Computed values

Calculations on a (110) slab of chalcopyrite AgInTe2 (t_film = 9.1 Å) with PBE yield an electron affinity (EA) of 4.18 eV.

With PBE0@PBE, we obtain for a (110)-oriented slab of AlAs (slab thickness of about 14 Å) an electron affinity (EA) of 3.99 eV.

Calculations on Cu3Pt (Pm-3m) with LDA yield a formation energy per atom of -0.13 eV/atom. As measured, it has a formation enthalpy of -43.19 kJ/mol (powder, direct synthesis calorimetry).

Calculations on a (111) slab of Co (Fm-3m) (t_film = 10.0 Å) with PBEsol yield a work function of 5.20 eV. Experiment gives Co (fcc, Fm-3m) a work function of 5 eV.

Calculations on a (10-10) slab of wurtzite AlP (t_film = 13.4 Å) with r2SCAN+D3(BJ) yield an ionization potential (IP) of 5.91 eV.

Calculations on Sn4Se5S3 (Cm) with r2SCAN+D3(BJ)-ATM yield a direction-averaged hole mass m_h (harmonic mean) of 0.860 m₀.

With PBEsol, we obtain for a (11-20) slab of AgIn (P-6m2) (t_film = 11.1 Å) a nearest-neighbor distance averaged over all atoms of 2.812 Å, a slab thickness d between the centres of the outermost atoms of 9.834 Å and a shortest interatomic contact of 2.749 Å.

Calculations on a neutral W_Mo center in WMoS2Te2 (P3m1) (24-site supercell, all Δμ = 0 relative to the elemental phases) with PBE+D3(BJ) yield an E_f of 0.40 eV.

Calculations on a (001) slab of β-tin Si (I41/amd) (t_film = 6.6 Å) with LDA (remark: doubtful) yield a DOS near E_F (about ±0.2 eV) of 0.410 states/eV per atom.

With PBE, we obtain for a Bi_Sn center in a sheet of SnSe2 (dopant: Bi, 14.3%) a work function of 5.94 eV.

With LDA, we obtain for Zr3Ti3NiAl2 (Amm2) a DOS near E_F (about ±0.4 eV) of 1.084 states/eV per atom.

With r2SCAN, we obtain for GeSi5 (Cm) an a of 10.79 Å, a cell parameter along the b axis of 3.852 Å and a lattice parameter c of 12.72 Å.

Calculations on Ti2CN (P4/mmm) with PBE yield a DOS near E_F (about ±0.4 eV) of 0.303 states/eV per atom.

Calculations on InGaO3 (R3c) with r2SCAN yield a volume per atom of 11.0 Å3/atom. Experiment gives InGaO3 (P63/mmc) a volume of 11.42 Å³/atom (diffraction).

Calculations on a neutral v_Ag center (site 1 of 3) in Au3Ag3In2 (P2) (supercell of 32 atoms) with r2SCAN yield a mean radial displacement of the defect's first coordination shell (positive outward) of -0.049 Å and a greatest distance moved by any host atom of 0.126 Å.

Calculations on a (110) slab of L10 FePd (t_film = 7.7 Å) with PBE yield a magnetic moment of 1.72 μB per atom.

With PBE, we obtain for a (11-20) slab of RuIr (P-6m2) (t_film = 8.2 Å) a specific surface energy of 3.22 J/m2.

With LDA, we obtain for a (001) slab of HfOS (P213) (t_film = 8.4 Å) an ionization potential (IP) of 5.19 eV.

Calculations on Sb substituting for As (next to 4 Al) in InGaAl4As6 (P2) (1 in 12) with r2SCAN yield an a of 5.795 Å, a cell parameter along the b axis of 5.796 Å, a lattice parameter c of 9.120 Å, a mean dopant-site bond length (CN = 4) of 2.618 Å and a relative change in volume per atom of 2.227 %.

Calculations on a Bi_Sn center in SnCSi6 (R3m) (1 of 4 replaced) with LDA yield a DOS near E_F (about ±0.4 eV) of 0.165 states/eV per atom.

With SevenNet-l3i5 (machine-learned potential), we obtain for a S_N center in Ti4C3N (R-3m) (1 of 4 replaced) a substitution energy of 1.59 eV.

Calculations on a neutral v_Al center (site 2 of 3) in InAl5Sb6 (C222) (24-site supercell, all Δμ = 0 relative to the elemental phases) with PBE+D3(BJ) (remark: doubtful: it includes the strain energy of another functional's geometry) yield an E_f of 2.32 eV.

With HSE06, we obtain for a two-dimensional crystal of Al5InGa2Se8 (remark: doubtful) an ionization potential (IP) of 6.35 eV.

Calculations on Fe2AsI (P4mm) with HSE03 yield a maximum local spin moment of 3.060 μB.